GGA-PBE run on Al2NP [P3m1], (11-20) surface, 6.9 Å slab (remark: doubtful: it includes the strain energy of another functional's geometry) finished: surface energy = 0.35 J/m2
PBE+D3 run on LuBi2O4Cl [P4/mmm], Br dopant on a Cl site, 1 in every 4 substituted finished: computed widest gap near the Fermi level = 1.150 eV, computed gap between filled and empty levels = 1.150 eV
HSE06@PBE run on indium phosphide (InP), (110)-oriented film, ≈10 Å thick, P → N substitution at the outermost P sites finished: electron affinity = 5.05 eV
GGA-PBE run on Al4C2Si [R-3m], (11-20) surface, 7.1 Å slab finished: computed smallest direct gap = 0.562 eV
HSE06@PBE run on Cd2AsPSe6 [R3] finished: computed band gap = 1.88 eV
WC run on HfTa2Ge2Si4 [C222], (001) surface, 13.4 Å film finished: work function = 4.50 eV
r2SCAN+SOC run on GST124 (GeSb2Te4) [R-3m], neutral Ge vacancy, 28-atom supercell, elemental reference states (remark: doubtful: it includes the strain energy of another functional's geometry) finished: defect formation energy = 0.27 eV
r2SCAN+D4 run on beta-gallium selenide [P63/mmc], two-dimensional crystal, 1L finished: computed band gap = 2.54 eV; vs measured: GaSe (P63/mmc): band gap 2.3 eV (film, 3 layers, 77 K, scanning tunnelling spectroscopy)
WC run on cubic lanthanum dihydride, (110) surface, 9.9 Å slab finished: density of states within about 0.2 eV of the Fermi level = 0.303 states/eV per atom
LDA run on HfTiVN3 [P3m1], neutral vanadium vacancy, 24-atom supercell, elemental reference states (remark: doubtful: it includes the strain energy of another functional's geometry) finished: defect formation energy = 2.34 eV
r2SCAN+SOC run on Mo3Ag2 [C2/m], (100) surface, 20.4 Å slab (remark: doubtful: it includes the strain energy of another functional's geometry) finished: surface energy = 2.65 J/m2
LDA run on ZrSiC2 [P3m1], (11-20) surface, 6.6 Å slab finished: ionization energy = 4.14 eV
HSE06@PBE run on ordered MoS0.75TeSe0.25 [Pm] finished: computed band gap = 1.00 eV
RPBE run on TiCo2Hg [Fm-3m], (110) surface, 8.6 Å film finished: work function = 3.57 eV
GGA-PBE run on SnGeSi4N8 [Pm], C substituting for N (site 3 of 8), 1 in 16 finished: lattice constant a = 7.892 Å, lattice constant b = 3.057 Å, lattice constant c = 7.962 Å, mean distance from the doped site to its 3 nearest neighbours = 1.845 Å, change in volume per atom = 1.676 %
GGA-PBEsol run on MoGeSi [Pnma], (100) surface, 6.2 Å slab finished: density of states within about 0.2 eV of the Fermi level = 0.582 states/eV per atom